{"formula": "FeIr3", "sg": "Pm-3m", "case": "+0.75% biaxial strain in the (111) plane", "xc": "DFT (r2SCAN)", "N(E) within ~0.4 eV of E_F [states/eV per atom]": 0.914, "maximum atom-resolved spin moment [μ_B]": 3.126}
{"formula": "VSn3S7Te", "sg": "P3m1", "xc": "r²SCAN+rVV10", "calculated density [g/cm3]": 4.595, "avg. NN distance r_NN [Å]": 2.561, "cell parameter a [Å]": 3.639, "c lattice constant [Å]": 23.93, "average of the 6 shortest interatomic distances from the V site [Å]": 2.446}
{"formula": "Hf2RuNiBi2", "sg": "I-42d", "xc": "SevenNet-0 (machine-learned potential)", "remark": "without LO-TO splitting", "highest-frequency Γ mode without LO–TO splitting [1/cm]": 188}
{"formula": "AuVF6", "sg": "R-3", "case": "+3% axial strain along [0001] at fixed cross-section", "xc": "hybrid DFT (HSE06)", "calculated bandgap [eV]": 1.98}
{"formula": "ScInS2", "sg": "P63/mmc", "case": "+0.5% biaxial strain in the (10-10) plane", "xc": "hybrid DFT (HSE06)", "electron effective mass m* [mₑ]": 0.41}
{"formula": "Ta2Ir5RuSi4", "sg": "I4/mmm", "xc": "rev-vdW-DF2", "N(E) within ~0.4 eV of E_F [states/eV per atom]": 0.453}
{"formula": "SnTiSe4", "sg": "P-42c", "case": "P = 3 GPa", "xc": "DFT (PBEsol)", "N(E) within ~0.4 eV of E_F [states/eV per atom]": 0.245}
{"formula": "CdN3", "sg": "P21/c", "xc": "rev-vdW-DF2", "V/N [Å^3/atom]": 15.2}
{"formula": "Si2Se3", "sg": "P-31m", "xc": "DFT (LDA)", "N(E) within ~0.2 eV of E_F [states/eV per atom]": 0.384}
{"formula": "In2Ge2O7", "sg": "Fd-3m", "case": "(111) plane strained biaxially by +0.75%", "lab value": "unstrained In2Ge2O7 (C2/m): volume 12.54 Å³/atom (diffraction)", "xc": "hybrid DFT (HSE06)", "V/N [Å^3/atom]": 10.5}
{"formula": "MgCu5S5Se", "sg": "P3m1", "case": "(0001) plane strained biaxially by -0.75%", "xc": "DFT (r2SCAN)", "calculated bandgap [eV]": 0.00}
{"formula": "WAlO4", "sg": "Cmmm", "xc": "DFT (r2SCAN)", "N(E) within ~0.4 eV of E_F [states/eV per atom]": 0.131, "E − E(P21/c ordering) [meV atom⁻¹]": -98.65}